Calculated properties

We ran DFT (PBEsol) on zinc silicon nitride in R3m and found that its theoretical band gap is 0.70 eV.
When a 2D slab of InGaSSe is calculated with MS2, the CBM effective mass is 0.22 m₀.
We ran DFT (PBEsol) on FeCo6Ni in Pm and found that its density ρ is 9.273 g/cm³, its mean distance to the closest neighbouring atom is 2.439 Å, its lattice parameter along the a axis is 4.260 Å, its cell parameter along the b axis is 2.451 Å, its c-axis length is 8.150 Å and its conventional-cell β is 99.94 deg.
We ran r²SCAN+D3(BJ) on AlB3N4 in Imm2 (external pressure of 2 GPa) and found that its longest Al bond length in the first coordination shell is 1.684 Å and its ΔV/V0 is -5.281 %.
We ran DFT (PBEsol) on Ni2Cu in Fm-3m (external pressure of 20 GPa) and found that its V/N is 11.5 Å³/atom.
When Bi4AsTe4Cl in C2/m (under biaxial strain of -3% in the (100) plane) is calculated with PBE+D3(BJ), the V/N is 30.5 Å³/atom.
When La2CoNi in R3m (external pressure of 2 GPa) is calculated with DFT (PBEsol), the DOS within ~0.2 eV of EF is 1.220 states/eV per atom.
We ran GLLB-SC on SnGeO4 in Pmn21 and found that its orientationally averaged effective hole mass (harmonic average) is 1.711 m₀.
When HgZnTe2 in R3m (+1% biaxial strain in the (11-20) plane) is calculated with Stillinger-Weber (force field), the V/N is 31.2 Å³/atom.
When Hg6S5Se in P3m1 is calculated with DFT (PBEsol), the density ρ is 7.655 g/cm³, the mean distance to the closest neighbouring atom is 2.556 Å, the lattice parameter along the a axis is 4.192 Å, the c-axis length is 20.57 Å and the Hg-site bond length averaged over the 4 nearest neighbours is 2.569 Å.
Measurements on unstrained SiO2 (P3221) find a highest zone-centre phonon of 1157 cm⁻¹ (1.5 K, infrared reflectivity fit). When alpha-quartz SiO2 in P3221 (+2% biaxial strain in the (0001) plane) is calculated with r²SCAN+D3(BJ)-ATM (remark: without LO-TO splitting), the top zone-centre optical mode is 1164 1/cm.
We ran MACE-MPA-0 (machine-learned potential) on CrTi2HfN4 in Pmmm (under biaxial strain of -1% in the (001) plane) and found that its strain energy is 2.443 meV per atom and its ⟨σ∥⟩ (tension positive) is -4.049 GPa.
We ran r2SCAN meta-GGA on TiTaGeSi3 in C222 (under biaxial strain of -4.5% in the (010) plane) and found that its DOS within ~0.4 eV of EF is 0.281 states/eV per atom, its strain energy is 100.5 meV per atom and its ⟨σ∥⟩ (tension positive) is -26.19 GPa.
When GeSiC2 in R3m (under biaxial strain of +1% in the (11-20) plane) is calculated with optB88-vdW, the theoretical band gap is 1.61 eV.
When Ru4Ir in Cm is calculated with DFT (PBEsol), the min. Ir–1NN distance is 2.627 Å and the longest Ir bond length in the first coordination shell is 2.728 Å.
We ran PBE+D3 on B4NP3 in Pmm2 and found that its CBM effective mass is 0.38 m₀.
When unstrained VFeCoGe (alloy, Im-3m) is measured, the saturation moment per atom is 0.4481 μB (100 K, magnetization isotherm to 3 T). When VFeCoGe in F-43m (-2.25% strain applied along the [111] axis) is calculated with DFT-LDA, the magnetization M is 0.48 μ_B/atom.
We ran PET-OMat-S (machine-learned potential) on RbLaS2 in R-3m (under biaxial strain of +2% in the (0001) plane) (remark: without LO-TO splitting) and found that its top zone-centre optical mode is 226 1/cm.
In experiments on SrSi2 (α-ThSi2 type, I41/amd), the density is 3.51 g/cm³ (high-pressure high-temperature synthesised form, X-ray diffraction). In experiments on unstrained SrSi2 (I41/amd), a = 4.438, c = 13.83 Å. When α-ThSi2-type strontium disilicide (under biaxial strain of -0.75% in the (001) plane) is calculated with DFT (PBEsol), the lattice parameter along the a axis is 4.365 Å, the c-axis length is 13.79 Å, the density ρ is 3.633 g/cm³, the mean distance to the closest neighbouring atom is 2.602 Å, the min. Si–1NN distance is 2.323 Å and the longest Si bond length in the first coordination shell is 2.456 Å.
We ran DFT (PBE) on HgMnS2 in Cm (-2.4% biaxial strain in the (001) plane) and found that its V/N is 23.2 Å³/atom.
We ran PBE+U on CuCrSbO4 in Imma and found that its E_form is -1.59 eV/atom.
When silver sulfide in Cmcm (-1.5% strain applied along the [100] axis) is calculated with DFT (PBEsol), the longest Ag bond length in the first coordination shell is 2.622 Å and the mean lateral strain ε_lat is 1.489 %.
When BeAg4O6 in R-3m is calculated with SevenNet-l3i5 (machine-learned potential), the V/N is 15.0 Å³/atom.
When HfZr4C2N3 in R-3m (+1.2% strain applied along the [0001] axis) is calculated with DFT (PBE), the DOS within ~0.2 eV of EF is 0.252 states/eV per atom, the strain energy is 2.071 meV per atom and the axial stress under uniaxial loading (tensile positive) is 4.482 GPa.
We ran r2SCAN meta-GGA on In3NAs2 in P3m1 and found that its V/N is 23.9 Å³/atom.
We ran DFT (PBEsol) on a sheet of V3Se4S2 and found that its DOS within ~0.2 eV of EF is 0.612 states/eV per atom, its electron spin polarization in an energy window around EF is -6.60 % and its maximum site-projected spin moment is 0.385 μ_B.
As measured, Cs2HfF6 (P-3m1) at ambient pressure has a volume of 19.65 Å³/atom (diffraction). We ran DFT (PBEsol) on Cs2HfF6 in Fm-3m (at 5 GPa) and found that its V/N is 17.5 Å³/atom.
When Zn2NiO3 in P-3m1 is calculated with rigid-ion Morse (force field), the elastic constant C44 is 110.6 GPa, the frequency of the highest optical mode at Γ in the computed cell is 723.5 1/cm, the Hill-averaged Poisson ratio is 0.251, the longitudinal sound speed in the polycrystalline material is 6.905 km s⁻¹, the shear sound speed (polycrystalline) is 3.982 km s⁻¹ and the Debye temperature ΘD from the average sound velocity is 630.5 K.
We ran MACE-MPA-0 (machine-learned potential) on Fe2MnPt3Ni2 in Pmmm and found that its bulk modulus is 184 GPa.
We ran DFT-LDA on Mg4Se3S5 in P1 and found that its V/N is 20.8 Å³/atom.
When MnVS4 in Cmmm is calculated with MACE-MPA-0 (machine-learned potential), the bulk modulus is 76 GPa.
When Y2AlGaO6 in R3 is calculated with DFT (PBEsol), the V/N is 10.6 Å³/atom.